Simulation summary

NaAlSiO4 (P63) | HSE06@PBE | calculated smallest direct gap: 5.929 eV
orthorhombic ordered Na0.5Li0.5MgF3 (#38) | DFT (PBEsol) | calculated smallest direct gap: 6.908 eV
orthorhombic NbYO4 (#65), at 1.5 GPa | HSE06@PBE | calculated smallest direct gap: 4.490 eV; vs measured: NbYO4 (monoclinic fergusonite, C2/c) at ambient pressure: band gap 4.55 eV (powder, UV-vis diffuse reflectance)
ferroelectric orthorhombic HfO2 | r2SCAN meta-GGA | calculated smallest direct gap: 5.099 eV; vs measured: HfO2 (phase not stated): smallest direct gap 5.9 eV
tetragonal ordered Cd0.5Hg0.5S (#115) | HSE06@PBE | calculated smallest direct gap: 1.256 eV
cubic ZrNF (#216) | HSE06@PBE | calculated smallest direct gap: 5.474 eV
Li2TaAsO6 (R3) | DFT (PBE) | calculated smallest direct gap: 3.174 eV
cubic PbCs2F6 (#225), at 2 GPa | r2SCAN meta-GGA | calculated smallest direct gap: 4.450 eV
trigonal ordered In0.25Ga0.75Se0.25S0.75 (#156), -3% uniaxial strain along [0001], other dimensions held | PBEsol+D3(BJ) | calculated smallest direct gap: 1.033 eV
rhombohedral Sb2Te3 (#166), +2% biaxial strain in the (0001) plane | r²SCAN+D4 | calculated smallest direct gap: 0.184 eV
α-Zn3P2 (P42/nmc), +2% biaxial strain in the (100) plane, other dimensions held | DFT-LDA | calculated smallest direct gap: 0.232 eV; vs measured: unstrained Zn3P2 (tetragonal, P42/nmc): band gap 1.5 eV (direct)
trigonal Al2GaBP4 (#156) | vdW-DF2 | calculated smallest direct gap: 0.963 eV
CdZn3O4 (Cm), +2.25% biaxial strain in the (001) plane, other dimensions held | HSE06@PBE | calculated smallest direct gap: 1.803 eV; vs measured: CdZn3O4 (alloy, P63mc): band gap 2.46 eV (film, near-band-edge luminescence)
trigonal ZnCd2S3 (#156) | DFT-LDA | calculated smallest direct gap: 0.909 eV
orthorhombic AlLu2LaO6 (#31) | r2SCAN meta-GGA | calculated smallest direct gap: 4.179 eV
monoclinic ordered H2Mg0.5Zn0.5O2 (#12) | HSE06@PBE | calculated smallest direct gap: 5.370 eV
rhombohedral Li4NCl (#166) | GLLB-SC | calculated smallest direct gap: 4.232 eV
monoclinic ordered Mg0.25Cd0.25Zn0.5O (#8), +3% uniaxial strain along [010] | HSE06@PBE | calculated smallest direct gap: 2.482 eV
monoclinic ordered InSe0.5S0.5 (#8) | DFT-LDA | calculated smallest direct gap: 0.323 eV
hexagonal AlB5N6 (#187) | r²SCAN+D3(BJ) | calculated smallest direct gap: 4.303 eV
Hf3ZrO8 (P1), +1.5% biaxial strain in the (001) plane | DFT (PBEsol) | calculated smallest direct gap: 4.238 eV
trigonal ordered W0.5Mo0.5Se0.5Te1.5 (#156), -2.25% biaxial strain in the (0001) plane, other dimensions held | HSE06@PBE | calculated smallest direct gap: 1.492 eV
monoclinic ZnMg2Cl6 (#12), on the lattice of Mg2CdCl6 | HSE06@PBE | calculated smallest direct gap: 5.694 eV
zinc-blende GaN | PBE0@PBE | calculated smallest direct gap: 3.677 eV; vs measured: band gap 3.3 eV (zincblende, 0 K, direct)